DFT results

When IrAl3 (P63/mmc) (gap: HSE06) is calculated with Meep, on PBEsol, the reticle-induced offset in best focus between two pitches is 7.9 nm and the dense-line contrast of the mask is 91.3 %. We ran PBEsol, with independent particles on Co4 Ge2 Si2 Zr3 (Immm) (gap: HSE06) and found that its film thickness required to reach an optical density of 3 at 193 nm is 44 nm, its optical constant n of the film at a wavelength of 193 nm is 2.01 and its film extinction coefficient at 193 nm is 2.39. We ran r2SCAN on Ba1 Pb4 Tl2 (C2/m) and found that its net spin moment is 0.00 Bohr magnetons per atom. We ran r2SCAN on Co1 Nb1 Si1 (Pnma) and found that its ΔEf is -0.69 eV per atom. We ran r2SCAN on Zr4GaC3 (P63/mmc) and found that its G is 125 GPa and its modulus of elasticity in tension is 301 GPa. We ran r2SCAN on N4 Sc5 Zr1 (C2/m) and found that its calculated density is 4.37 g/cc, its ΔE vs. competing phases is 58 meV/atom, its cohesive energy is 6.20 eV per atom and its total density of states (TDOS) at EF is 0.31 per eV per atom. We ran r2SCAN on RuPSe (P21/c) and found that its K0 is 164 GPa. When silver tungstate (Pnnm) is calculated with HSE06, the calculated min. direct gap is 3.33 eV, the calculated density is 7.68 g/cc and the ΔE vs. competing phases is -3 meV/atom. In experiments on Ag2WO4 (Fd-3m), the band gap is 3.21 eV (powder, diffuse reflectance). In experiments on Ag2WO4 (high-temperature, Pnn2), the density is 7.88 g/cm³. When LaOBr (P4/nmm) is calculated with HSE06, the calculated min. direct gap is 5.30 eV. In experiments on LaOBr (P4/nmm), the optical gap is 5.35 eV (powder, diffuse reflectance edge). We ran r2SCAN on Ag1 Na1 Pd1 Se2 (Cmc2₁) and found that its calculated density is 6.28 g/cc, its ΔE vs. competing phases is 20 meV/atom and its cohesive energy is 3.21 eV per atom. We ran derived from AMSET without the carriers' screening of phonons (r2SCAN's bands fitted to HSE06's, with spin-orbit coupling), and from the phonons' Boltzmann equation (r2SCAN) on LaGaSe2 (Pm) and found that its peak n-type ZT at 300 K with the calculated lattice thermal conductivity is 0.065. When lithium aluminum disulfide (Pna2₁) is calculated with r2SCAN, the calculated density is 2.05 g/cc, the ΔE vs. competing phases is -90 meV/atom and the cohesive energy is 4.24 eV per atom. When C1 Os2 Si1 Th1 (Cmcm) is calculated with the Boltzmann equation for a metal (on r2SCAN's electron-phonon coupling, with PBEsol's spin-orbit correction), the electron mean free path λ at 300 K (r2SCAN, with any SOC correction) is 5.0 nm, the intrinsic (phonon-limited) resistivity ρ at 300 K is 57.00 μΩ·cm, the r2SCAN resistivity of a square wire of width 8 nm at 300 K, including any spin-orbit correction is 43.0 μΩ·cm, the electron transport relaxation time τtr at 300 K (Drude model, r2SCAN, incl. any SOC correction) is 13.0 fs, the r2SCAN electrical resistivity anisotropy ratio (max/min, including any SOC correction) is 4.72 and the phonon-limited resistivity at 300 K along the most conductive direction (r2SCAN, with any spin-orbit correction) is 30.50 μΩ·cm. We ran r2SCAN on O7 Te3 Tl2 (P1̄) and found that its G is 15 GPa and its modulus of elasticity in tension is 37 GPa. When zinc-blende indium bismuthide is calculated with r2SCAN+rVV10, the G is 17 GPa and the modulus of elasticity in tension is 44 GPa. When the (102) surface of Ni3Sn2 (Pnma) (no spin) is calculated with r2SCAN, the WF is 4.58 eV. When LaPtGe (I41md) is calculated with the bands' velocities (r2SCAN, with PBEsol's spin-orbit correction), the unscreened plasma frequency ωp from the r²SCAN functional is 2.99 eV. We ran r2SCAN on the (211) surface of Y4Ir7Ge6 (Im-3m) and found that its WF is 3.88 eV. When YAgTe2 (P-421m) is calculated with r2SCAN+rVV10, the frequency of the lowest-lying optic mode at the zone centre is 40 cm-1, the max. Gamma-point phonon frequency (incl. LO/TO splitting) is 197 cm-1 and the average frequency of the IR-active modes is 103 cm-1. When CuInSnS4 (Imma) is calculated with r2SCAN+rVV10, the calculated min. direct gap is 0.84 eV. In experiments on CuInSnS4 (I-4), the band gap is 1.4 eV (nanostructure, UV-vis absorption). We ran r2SCAN on 1T-TiSe2 (P-3m1) and found that its volume per atom is 23.1 Å^3/atom. In the lab, it shows a volume of 21.60 Å³/atom (diffraction). When Ge1 Hf1 Ir1(100) surface (Pnma) is calculated with r2SCAN, the WF is 3.21 eV. When As5 Y6 (C2/m) is calculated with PBEsol, the net spin moment is 0.00 Bohr magnetons per atom. When hydrogen chloride(100) surface (Cmc2₁) is calculated with r2SCAN+rVV10, the ionization potential is 8.32 eV. We ran r2SCAN on Ca3Ga3N5 (P-1) and found that its volume per atom is 13.8 Å^3/atom. When Pr4InTe3 (Pm-3m) is calculated with Meep, on r2SCAN, the WGP ER (λ = 365 nm) is 18.1 dB and the transmission of the wire grid at 365 nm is 69 %. When CdAlSbSe (R3m) is calculated with AMSET without the carriers' screening of phonons (r2SCAN's bands fitted to HSE06's, with spin-orbit coupling), the hole mobility at 900 K (AMSET) is 29 cm²/(V s), the p-type PF_max (AMSET, 900 K) is 11.0 μW/(cm K²), the thermoelectric power from AMSET for 10¹⁹ holes/cm³ at 900 K is 351 uV/K, the maximum p-type thermoelectric figure of merit at 900 K (assumed κL) is 0.56, the AMSET hole mobility along the second-best axis at 900 K is 41 cm²/(V s) and the Fröhlich scattering rate for holes in the pristine material at 900 K is 120.9 per ps. We ran Boltzmann equation in the hybrid HSE06 on stannite-type Cu₂CdSiTe₄ and found that its proportion of lattice thermal conductivity due to interband phonon tunnelling at 300 K (Boltzmann transport, HSE06) is 1.66 %, its max-to-min anisotropy ratio of the phonon thermal conductivity at 300 K from HSE06 BTE calculations is 1.30, its lattice contribution to the thermal conductivity at 300 K, minimized over direction (Boltzmann equation, HSE06 hybrid functional) is 3.83 W/m·K, its average fractional linewidth Γ/ω at T = 300 K from the HSE06 phonon BTE is 1.49 % and its orientation-averaged phonon thermal conductivity at 300 K calculated with the HSE06 hybrid functional is 4.59 W/m·K. We ran r2SCAN+U on zinc tungstate (P2/c) and found that its net spin moment is 0.00 Bohr magnetons per atom. When Mg3 S1 Se2 (P3̄m1) (temperature: 300) is calculated with r2SCAN, the lattice thermal conductivity along the most conductive direction at 300 K (BTE, r2SCAN) is 4.99 W/m·K, the isotopically pure average lattice thermal conductivity at 300 K (r2SCAN, BTE) is 4.99 W/m·K, the four-phonon contribution to the total scattering rate of heat-carrying phonons at 300 K (BTE, r2SCAN) is 10.7 %, the phonon mean-free-path at a normalised accumulated thermal conductivity of 0.5 at 300 K (Peierls–Boltzmann equation, r²SCAN) is 20.1 nm, the r2SCAN phonon thermal conductivity in the a direction at 300 K from Boltzmann transport theory is 4.99 W/m·K and the phonon thermal conductivity along b at 300 K from r²SCAN Boltzmann transport calculations is 4.99 W/m·K. We ran Meep, on r2SCAN+U with the gap of HSE06 on O9 V3 Y2 (P2₁) and found that its WGP ER (λ = 248 nm) is 22.9 dB and its transmission of the wire grid at 248 nm is 49 %. We ran isotropic Eliashberg theory in r2SCAN on Ca1 Ni6 Si4 (P6̄m2) and found that its isotropic Eliashberg Tc is 0.0 K.